Computed values

Within vdW-DF-C09, a Ta2NbSi6(001) slab in C222, no. 21 (6.6 Å film) is found to have a DOS near EF (about ±0.2 eV) of 0.854 states/eV per atom. The (010) surface plane of nickel monosilicide (NiSi) in Pmmn, no. 59 (6.5 Å film) was studied in DFT (PBE), where its calculated energy gap equals 0.00 eV. As measured, bulk NiSi (Pnma) has a band gap of 0 eV (metallic, no gap). Within PBE+D3, zinc-blende ZnSe in F-43m is found to have an average volume per atom of 23.4 Å³ per atom. In the lab, ZnSe (F-43m) shows a volume of 22.55 Å³/atom (diffraction). an Al2GaPAs2(100) slab in Imm2, no. 44 (4.0 Å film) was studied in DFT (PBEsol), where its E_vac − E_VBM equals 5.56 eV. Within HSE06@PBE, an AlInO3(11-20) slab in R3c, no. 161 (10.3 Å film) is found to have an E_vac − E_VBM of 7.79 eV. Within PBE+D3(BJ), ZrTe2 in P-3m1 is found to have an average volume per atom of 28.4 Å³ per atom. Within MACE-MPA-0 (machine-learned potential), a CoNiGeSi(100) slab in P21, no. 4 (13.5 Å film) is found to have a surface energy of 1.01 J m-2. Within DFT (PBE), the neutral Al vacancy in ScGa2AlO6 in R3, no. 146 (40-atom cell, from the pure elements) is found to have a defect formation enthalpy ΔHf of 11.28 eV.